Calculations on hexagonal Ca2MnAl3 intermetallic (P63/mmc, hexagonal) (double counting: fixed, bands: pbesol, kelvin: 600) with PBEsol+DMFT at 600 K with a fixed double counting, paramagnetic yield a paramagnet's gap by DMFT of 0.0 eV, a paramagnet's largest lasting local moment along one axis by DMFT of 3.24 μB and a largest instantaneous local moment along one axis by DMFT of 3.43 μB.
Calculations on Mn3FeS4 (Pmn21) with DFT-r2SCAN yield a density of 3.48 g/cm³ and a cohesive energy of 4.22 eV/atom.
Calculations on triclinic zinc tin oxide ZnSnO (P1, triclinic) with r²SCAN+rVV10 yield a density of 5.68 g/cm³, an energy above competing phases of 50 meV/atom, a cohesive energy of 3.73 eV/atom and a states at Fermi level of 0.01 per eV per atom.
With HSE06+D3, we obtain for orthorhombic F4 O3 Te2 Zn1 (Pmn21, orthorhombic) an energy of formation of -1.67 eV per atom.
Calculations on monoclinic gold vanadium selenide AuVSe3 (P21/m, monoclinic) with r²SCAN+rVV10 yield a density of 7.29 g/cm³, an energy above competing phases of 20 meV/atom, a cohesive energy of 3.90 eV/atom and a states at Fermi level of 0.17 per eV per atom.
With DFT-r2SCAN, we obtain for monoclinic lithium oxide Li4O (P21/m, monoclinic) a net moment of 0.00 μB per atom.
With r²SCAN+rVV10, we obtain for rock salt ScAs a net moment of 0.00 μB per atom.
With DFT-r2SCAN, we obtain for trigonal niobium gallium boride NbGa3B2 (P3m1, trigonal) a density of 6.61 g/cm³, an energy above competing phases of 81 meV/atom, a cohesive energy of 4.85 eV/atom and a states at Fermi level of 0.33 per eV per atom.
Calculations on AgGaS2 (P3m1) with DFT-r2SCAN yield a shear modulus of 21 GPa and a Young's modulus of 59 GPa. Measurements on AgGaS2 (I-42d) find a shear modulus of 19 GPa and a Young's modulus of 52 GPa.
With DFT-r2SCAN, we obtain for Ag2HfSiO5 (P212121) a calculated band gap of 1.51 eV.
Calculations on monoclinic silver copper platinum sulfide AgCuPtS2 (P21/c, monoclinic) with r²SCAN+rVV10 yield a volume of 18.1 Å³ per atom.
With DFT-r2SCAN, we obtain for hexagonal ScZn2 intermetallic (P63/mmc, hexagonal) a shear modulus of 60 GPa and a Young's modulus of 147 GPa.
Calculations on orthorhombic copper indium oxide Cu3InO6 (Cmmm, orthorhombic) with r²SCAN+U yield a gain of the lowest order found, collinear or not, over the try's own of 0.0 meV per magnetic atom, a gain of a non-collinear order with the crystal held of 0.0 meV per magnetic atom, a gain of a non-collinear order over the lowest collinear one of 0.0 meV per magnetic atom, a gain of a non-coplanar order over the lowest flat or collinear one of 0.0 meV per magnetic atom, a lead of the lowest order, collinear or not, over parallel spins of 26 meV per magnetic atom and a magnetisation with spins free to turn of 0.00 T.
Calculations on triclinic F7 Si1 V1 (P1, triclinic) with r²SCAN+U+rVV10 yield a density of 2.91 g/cm³ and an energy above competing phases of 23 meV/atom.
With DFT-HSE06, we obtain for trigonal Al1 Ir1 Mg1 Na1 O6 (P312, trigonal) a calculated band gap of 1.90 eV.
Calculations on monoclinic titanium tungsten oxide TiWO4 (P21, monoclinic) with DFT-r2SCAN yield a calculated band gap of 0.00 eV.
Calculations on tetragonal strontium chloride SrCl2 (P42/mnm, tetragonal) with diffusion Monte Carlo on cohesion (with LDA's fixed nodes) yield a cohesive energy by diffusion Monte Carlo of 4.28 eV per atom. In the lab, SrCl2 (Fm-3m) shows a cohesive energy of 4.23 eV per atom (heats of formation).
With r²SCAN+U, we obtain for monoclinic lanthanum nickel indium oxide La2NiInO6 (P21/c, monoclinic) an energy of formation of -2.65 eV per atom.
With DFT-r2SCAN, we obtain for C11b NbSi2 a shear modulus of 140 GPa and a Young's modulus of 334 GPa. When NbSi2 (P6222) is measured, the shear modulus is 153.2 GPa (single crystal, resonant ultrasound spectroscopy) and the Young's modulus is 362.8 GPa.
With DFT-r2SCAN, we obtain for trigonal cesium zirconium fluoride CsZr3F13 (P-3m1, trigonal) a volume of 15.6 Å³ per atom.
With DFT-r2SCAN, we obtain for tetragonal magnesium manganese germanide MgMnGe (P4/nmm, tetragonal) an energy of formation of -0.31 eV per atom.
Calculations on rhombohedral magnesium boride Mg3B20 (R3m, rhombohedral) with DFT-r2SCAN yield a calculated band gap of 0.94 eV.
Calculations on monoclinic Ga1 N6 P3 (P21, monoclinic) with r²SCAN+rVV10 yield a density of 3.79 g/cm³ and a cohesive energy of 4.77 eV/atom.
Calculations on rhombohedral zirconium tungsten boride ZrW2B6 (R-3m, rhombohedral) with DFT-PBEsol yield a shear modulus of 235 GPa and a Young's modulus of 560 GPa.
Calculations on Ba3ScRhBi4 (I212121) with DFT-r2SCAN yield a calculated band gap of 0.00 eV.
Calculations on triclinic copper ruthenium oxide Cu3RuO5 (P-1, triclinic) with DFT-r2SCAN (remark: the magnetic order is undecided) yield a largest atomic moment of 1.15 μB, a magnetisation of 0.00 T, a size of the spin polarisation at Fermi level of 0.00 % and a lead of parallel spins over the best other order of -37 meV per magnetic atom.
With r²SCAN+rVV10, we obtain for TiMn3RuP4 (Pmc21) (remark: the magnetic order is undecided) a largest atomic moment of 3.57 μB, a magnetisation of 0.00 T, a size of the spin polarisation at Fermi level of 0.00 % and a lead of parallel spins over the best other order of -40 meV per magnetic atom.
Calculations on monoclinic Cr1 S2 Se6 Ti3 (Cm, monoclinic) with r²SCAN+rVV10 yield a volume of 20.9 Å³ per atom.
Calculations on tetragonal As2 Ba4 Te1 (I-42d, tetragonal) (carriers: electrons) with a thermal average over PBEsol's bands (fitted to HSE06's) yield an electrons' conductivity mass on HSE06's bands of 0.568 mₑ.
Calculations on Y2BeO4 (P21/c) with DFT-r2SCAN yield a volume of 11.1 Å³ per atom. Experiment gives Y2BeO4 (Pnma) a volume of 12.98 Å³/atom (diffraction).
With DFT-r2SCAN, we obtain for the (130) surface of Ti5N4 (I4/m) a surface energy of 1.74 J/m².
With r²SCAN+rVV10, we obtain for orthorhombic tin iridium oxide SnIrO4 (Pmmm, orthorhombic) an energy of formation of -1.44 eV per atom.